Computed values

Crystal	Space group	System	Functional	Result	experimental value
beta-V<sub>2</sub>H	No. 12	-	BLYP	density of states within about 0.4 eV of the Fermi level 0.709 states/eV per atom	-
Heusler SnAg<sub>2</sub>Li	-	-	rSCAN	density of states within about 0.4 eV of the Fermi level 0.239 states/eV per atom	-
hcp Ni	No. 194	-	GGA-PBE	density of states within about 0.4 eV of the Fermi level 1.654 states/eV per atom; spin polarisation near the Fermi level -69.32 %; largest spin moment on one atom 0.650 μB	Ni (Fm-3m): ordered moment = 0.62 μB (for Ni, neutron scattering)
SnAgSe<sub>2</sub>	No. 166	neutral interstitial boron, 28-atom cell	GGA-PBE	density of states within about 0.4 eV of the Fermi level 0.257 states/eV per atom	-
TaNbC2	R-3m	O substituting for C, 1 in 14	r²SCAN	density of states within about 0.4 eV of the Fermi level 0.336 states/eV per atom	-
Hf	No. 63	zirconium substitutional, under +0.75% of biaxial strain in the (10-10) plane, 12.5% Zr	r²SCAN	density of states within about 0.4 eV of the Fermi level 0.783 states/eV per atom	-
alpha-NiS(11-20)	-	5.1 Å film	DFT-LDA	density of states within about 0.4 eV of the Fermi level 0.752 states/eV per atom	-
NbWS<sub>2</sub>Se<sub>2</sub>	No. 156	-	GFN1-xTB (tight binding)	density of states within about 0.4 eV of the Fermi level 0.524 states/eV per atom	-